According to sX-LDA, lead cadmium tin sulfide (PbCdSnS3) [P3m1] has a calculated band gap of 0.63 eV.
At the DFT-r2SCAN level, the (10-10) surface of Sc3RhIn3Sn2 [P-62m] (12.7 Å film) shows a ⟨dNN⟩ of 2.789 Å, a height difference between the highest and lowest nuclei in the film of 10.84 Å and a minimum interatomic distance of 2.660 Å.
At the DFT-PBEsol level, a Co dopant on a Mo site in scheelite-type calcium molybdate [I4_1/a] (1 of 4 replaced) shows a calculated maximum bandgap in the neighbourhood of the Fermi energy of 1.258 eV and a calculated gap between the highest occupied and lowest unoccupied levels of 0.020 eV. In the lab, undoped CaMoO4 (tetragonal scheelite, I41/a) shows a band gap of 3.79 eV (powder, UV-vis diffuse reflectance).
At the BEEF-vdW level, the (1 1 0) face of tantalum niobium chromium nitride (Ta2Nb2CrN5) [I4mm] (4.3 Å thick film) (remark: not the ground state; doubtful: it includes the strain energy of another functional's geometry) shows a γ_surf of 1.15 J/m2.
According to MEAM (force field), intermetallic PtCu8 [I4/mmm] has a minimum optical phonon frequency ω_min at the Γ point (imaginary modes negative) of 99.07 cm^-1.
At the HISS level, LuWO4Cl [P-1] shows a calculated maximum bandgap in the neighbourhood of the Fermi energy of 5.344 eV and a calculated gap between the highest occupied and lowest unoccupied levels of 5.344 eV.
At the MS2 level, an O dopant on a P site (6-fold site) in magnesium iron phosphide (MgFe6P4) [P-6m2] (1 of 12 replaced) (remark: doubtful: it includes the strain energy of another functional's geometry) shows a substitutional energy of 0.07 eV.
According to DFT-r2SCAN, yttrium platinum aluminum germanide (Y2PtAl6Ge4) [R-3m] has a cell parameter a of 4.178 Å and a unit cell dimension c of 51.41 Å.
According to HISS+SOC, the (1 1 0) face of strontium pyrovanadate (Sr2V2O7) [C2/m] (5.9 Å thick film) has an electron affinity of 2.14 eV.
At the LAK level, Na4MgSi2Se6 [C2] (remark: doubtful: it includes the strain energy of another functional's geometry) shows a heat of formation of -1.08 eV per atom.
According to DFT-r2SCAN, Ta2Nb2CN [P3m1] has a heat of formation of -0.81 eV per atom.
According to DFT-r2SCAN, a neutral Ta vacancy defect (14-fold site) in intermetallic Ta4Nb3W [P4/mmm] (supercell size: 32 atoms) has a N(E) within ~0.4 eV of EF of 1.213 states/eV per atom.
At the PET-OMat-S (machine-learned potential) level, CeCoSb2 [P4/nmm] shows a mean atomic volume of 22.8 Å3/atom.
At the DFT-r2SCAN level, a Ni dopant on a Pt site in a sheet of PtPdTe3S (1 of 4 replaced) (remark: doubtful) shows an E_vac − EF of 4.50 eV.
At the DFT-HSE06 level, the (1 0 0) face of In6P5As [C2] (12.5 Å thick film) shows a γ_surf of 0.67 J/m2.
According to PET-OMat-S (machine-learned potential), intermetallic Au3AgIn5 [I-4m2] has a heat of formation of -0.21 eV per atom.
At the PBEsol+DMFT level, a neutral Co-on-Fe antisite in intermetallic Mn2Fe2Co [I4/mmm] (supercell size: 25 atoms) shows a maximum PM-phase persistent d-shell moment of 2.306 Bohr magnetons and a maximum instantaneous local moment of a d shell of 2.904 Bohr magnetons.
According to DFT (LDA), Hf2S3Te [Pm] has a N(E) within ~0.2 eV of EF of 0.098 states/eV per atom.
According to DFT-r2SCAN, a neutral Sn-on-I antisite in Cs2SnCl2I2 [I4/mmm] (supercell size: 35 atoms) has a largest displacement of a host atom of 0.191 Å.
According to DFT-PBEsol, the (11-20) face of cerium silver germanide (CeAgGe) [P6_3mc] (9.0 Å thick film) has an E_vac − EF of 3.60 eV.
According to DFT-r2SCAN, the (11-20) face of GaAl4P2As3 [R3m] (7.9 Å thick film) has an electron affinity of 4.15 eV.
At the HSEsol level, a 2D sheet of thallium rhenium bromide (Tl2ReBr6) [C2/m] (2-layer slab) (remark: not the ground state; doubtful) shows a mh* (harmonic average over directions) of 1.276 m₀.
According to DFT-PBEsol, the (110) surface of MgScRhPt [F-43m] (6.7 Å film) has an E_vac − EF of 4.23 eV.
At the DFT-HSE06 level, hafnium vanadium carbide (Hf2VC3) [P-3m1] shows a N(E) within ~0.4 eV of EF of 0.241 states/eV per atom.